DFT results

According to BLYP, TiSiC2 in P63mc has an effective mass of electrons of 0.73 m_e.

At the PET-OMat-S (machine-learned potential) level, Pb2Fe3 in R-3m, No. 166 shows a Hill shear modulus of 31.90 GPa, a Young's modulus E in the Hill approximation of 83.69 GPa, an elastic tensor component C11 of 128.5 GPa, an elastic tensor component C12 of 70.59 GPa, an elastic tensor component C13 of 41.39 GPa and an elastic tensor component C33 of 111.3 GPa.

At the PET-OMat-S (machine-learned potential) level, NiRuHf2 in Immm, No. 71 shows a Hill shear modulus of 53.17 GPa, a Young's modulus E in the Hill approximation of 144.3 GPa, a Γ-point frequency of the computational cell's topmost phonon branch of 192.6 cm^-1, an E − E(P4/mmm ordering) of 8.030 meV atom⁻¹, a νH of 0.357 and an aggregate compressional wave velocity VP of 4.298 km s⁻¹.

According to MS2, BaSrTi2O6 in P4/mmm (remark: doubtful) has a directionally averaged hole effective mass (harmonic mean) of 1.177 m_e.

According to WC, CaSrPI in P4/mmm, No. 123 has an elastic tensor component C33 of 130.4 GPa and an elastic tensor component C44 of 15.97 GPa.

According to LDA, CdPbSe2 in P-6m2, No. 187 (remark: doubtful: it includes the strain energy of another functional's geometry) has an E_f of -0.2 eV per atom.

According to GGA-PBE, antiperovskite NiFe3N has a magnetic moment per atom of 1.6 μB per atom. As measured, NiFe3N (Pm-3m) has a saturation moment per atom of 1.43 μB (powder).

According to WC, a 2D form of ordered HfTe0.5Se0.5S (+1% in-plane biaxial strain) has an ionization potential (IP) of 5.6 eV.

At the GGA-PBE level, ordered Ge1.5Si1.5N4 in Imm2, No. 44 (-4.5% [100] uniaxial strain) (remark: doubtful) shows a strain energy of 30.72 meV atom⁻¹.

At the GGA-PBE level, Ta2ScNa2O8 in P4/mmm, No. 123 shows a density of 4.845 g/cm³, a ⟨dNN⟩ of 2.220 Å, an a-axis lattice constant of 3.773 Å, a c of 13.99 Å and a ⟨dNN⟩ (Na site, 8-fold coordination) of 3.046 Å.

At the GGA-PBE level, Sr3Ti2HfO9 in P4/mmm (+2.25% biaxial strain in the (001) plane, other dimensions held) shows a direction-averaged in-plane stress σip (positive for tension) of 8.022 GPa.

According to r²SCAN, ordered Sn0.5Ge0.5Se in R-3m, No. 166 (biaxially strained by -1% in the (0001) plane) has a calculated energy band gap of 0.0 eV.

According to r²SCAN, Cd2K4CS2 in P4/mmm, No. 123 (at 1 GPa) has a density of states within about 0.2 eV of the Fermi energy of 0.451 states/eV per atom.

According to r²SCAN, CdZn3SO3 in Pm (remark: without LO-TO splitting) has a highest optical phonon frequency at Γ of 546 cm^-1.

At the PET-OMat-S (machine-learned potential) level, AgRb2Sb in Cmcm, No. 63 shows a V/N of 40 A^3/atom.

According to HSE, cubic double perovskite InAgCs2I6 has a calculated direct gap Eg,dir of 0.198 eV.